Simulation summary

Experimentally, LaNbO4 (monoclinic, C2/c) at ambient pressure has a density of 5.906 g/cm³ (powder, X-ray density, XRD unit cell). Calculations on LaNbO4 (I41/a) (at 9 GPa) with DFT (PBE) yield a lattice constant a of 5.331 Å, a lattice constant c of 11.33 Å, a density of 6.103 g/cm³, a mean distance to the nearest neighbour of 1.965 Å, a shortest distance from La to its first shell of neighbours of 2.455 Å and a longest distance from La to its first shell of neighbours of 2.461 Å.
Calculations on Cu3NbSe2S2 (Cmm2, orthorhombic) with rSCAN (remark: doubtful: it includes the strain energy of another functional's geometry) yield a formation energy of -0.68 eV per atom.
Calculations on MoTiS4 (Cmmm, orthorhombic) with PET-OMAD-S (machine-learned potential) (remark: without LO-TO splitting) yield a highest zone-center phonon frequency of 434 cm⁻¹.
With PBE0@PBE, we obtain for Al3AsSb2 (P3m1, trigonal) (-3% equibiaxial strain in (10-10), other strain components zero) a calculated band gap of 1.75 eV.
With r2SCAN+D3(BJ), we obtain for Al3NAs2 (I-4m2, tetragonal) (remark: doubtful: it includes the strain energy of another functional's geometry) a formation energy of -0.62 eV per atom.
With r2SCAN+rVV10, we obtain for Ti2SiGeN4O2 (P1, triclinic) (biaxial ε_∥ = +1%, (001) plane) a hole mass (harmonic mean over directions) of 1.763 m_e.
Calculations on ScPb2NbO6 (P4/mmm, tetragonal) with DFT (PBEsol) yield a lattice constant a of 4.040 Å, a lattice constant c of 8.130 Å, a density of 8.111 g/cm³ and a mean distance to the nearest neighbour of 2.136 Å.
With revPBE, we obtain for AuCu2 (P-3m1, trigonal) (under uniaxial strain of -1% in the [0001] direction) a density of states within about 0.2 eV of the Fermi level of 0.294 states/eV per atom, a mean Fermi velocity of 10.89 10⁵ m/s, an energy relative to the unstrained cell of 0.590 meV/atom and a uniaxial stress, positive in tension of -1.461 GPa.
With r2SCAN meta-GGA, we obtain for WTiMo2Te8 (P3m1) a density of states within about 0.4 eV of the Fermi level of 0.238 states/eV per atom.
With DFT (PBE), we obtain for HfMoN2 (P-3m1, trigonal) (biaxial ε_∥ = +1%, (11-20) plane) a calculated band gap of 0.00 eV.
In experiments on unstrained KNbO3 (orthorhombic perovskite, Amm2), the highest zone-centre phonon is 602 cm⁻¹ (ceramic, 300 K, Raman scattering). With r2SCAN+D3(BJ), we obtain for KNbO3 (P4mm, tetragonal) (under uniaxial strain of +0.8% in the [100] direction) (remark: without LO-TO splitting) a highest zone-center phonon frequency of 599 cm⁻¹.
Calculations on RbPbI2Br (P4/mmm, tetragonal) (2 GPa) with DFT (PBE) yield a mean electron effective mass of 0.15 electron masses.